Compound & Symmetry & Case & measured & Theory & Remark & Highest zone-center phonon frequency [cm-1] \\
\hline
ZnNbF$_{6}$ & P312, no. 149 & - & - & SevenNet-l3i5 (machine-learned potential) & without LO-TO splitting & 571 \\
ε-Fe & - & applied [0001]–[1-100] shear of +1.5% & - & hybrid DFT (HSE06) & without LO-TO splitting & 343 \\
CsKCaBrI$_{3}$ & Imm2, no. 44 & - & - & DFT (r2SCAN) & without LO-TO splitting & 221 \\
monoclinic WP$_{2}$ & - & - & highest zone-centre phonon = 508 cm⁻¹ (single crystal, Raman scattering) & DFT (r2SCAN) & without LO-TO splitting & 482 \\
Cs2KMoBrF5 & I4mm & -1.5% biaxial strain in the (001) plane & - & DFT-PBEsol & without LO-TO splitting & 481 \\
Ba$_{2}$HfS$_{2}$Se$_{2}$ & I4/mmm, no. 139 & ε$_{biax}$ = +1.2% in the (001) plane & - & PET-OMat-S (machine-learned potential) & without LO-TO splitting & 300 \\
K$_{4}$Na$_{2}$PBi & P-6m2, no. 187 & - & - & DFT (r2SCAN) & without LO-TO splitting & 174 \\
PdSbAs & Pmn21 & -0.8% biaxial strain in the (001) plane & - & SevenNet-0 (machine-learned potential) & doubtful: it relaxed to a cell whose proportions differ from the given one's by over 8%; without LO-TO splitting & 189 \\
Rb$_{2}$Zn$_{2}$OSe$_{2}$ & C2/m, no. 12 & - & - & DFT-PBEsol & without LO-TO splitting & 636 \\
SrLaZr$_{2}$O$_{6}$ & I-42m, no. 121 & - & - & MACE-MPA-0 (machine-learned potential) & without LO-TO splitting & 600 \\
ordered Ga$_{0.8}$Al$_{0.2}$N & I-4m2, no. 119 & lattice parameters set to In$_{4}$AlN$_{5}$ values & - & PET-MAD-S 1.6 (machine-learned potential) & without LO-TO splitting & 591 \\
TaCo2Al & P4/mmm & - & - & DFT (r2SCAN) & without LO-TO splitting & 357 \\
TiNbRu$_{3}$Ga & Amm2, no. 38 & uniaxially strained by +1.5% along [001] & - & PET-OMat-S (machine-learned potential) & without LO-TO splitting & 259 \\
Fr$_{2}$Ag$_{3}$I$_{2}$Br$_{3}$ & C2/m, no. 12 & - & - & PET-MAD-S 1.6 (machine-learned potential) & without LO-TO splitting & 145 \\
TiVInC & P-3m1 & - & - & DFT-PBEsol & without LO-TO splitting & 675 \\
PdNi$_{2}$Ga & P4/mmm, no. 123 & lattice parameters set to PdNi$_{2}$Al values & - & DFT-PBEsol & without LO-TO splitting & 272 \\
Ba$_{2}$V$_{3}$O$_{9}$ & P2$_{1}$, no. 4 & - & - & PET-OMat-S (machine-learned potential) & without LO-TO splitting & 889 \\
TaPd$_{5}$ & Cmmm, no. 65 & ε$_{biax}$ = +0.8% in the (010) plane & - & DFT (r2SCAN) & without LO-TO splitting & 211 \\
wurtzite InAs & P6$_{3}$mc, no. 186 & - & InAs (P63mc): highest zone-centre phonon = 217.2 cm⁻¹ (nanostructure, 78 K, Raman scattering) & DFT (r2SCAN) & without LO-TO splitting & 212 \\
As$_{4}$Se$_{3}$ & R-3m, no. 166 & - & - & DFT (LDA) & doubtful: it relaxed to a cell whose proportions differ from the given one's by over 8%; without LO-TO splitting & 261 \\
In$_{2}$Au$_{2}$Pd & P-3m1, no. 164 & - & - & DFT-PBEsol & without LO-TO splitting & 157 \\
CsLuTeSe & R3m & - & - & r2SCAN+D3(BJ)-ATM & without LO-TO splitting & 162 \\
InNbO$_{4}$ & F-43m, no. 216 & - & InNbO4 (P2/c): highest zone-centre phonon = 817 cm⁻¹ (powder, Raman spectroscopy) & DFT-PBEsol & without LO-TO splitting & 976 \\
ordered In$_{0.5}$Al$_{0.5}$P$_{0.25}$Sb$_{0.75}$ & P-4m2, no. 115 & - & - & PET-OMAD-S (machine-learned potential) & without LO-TO splitting & 333 \\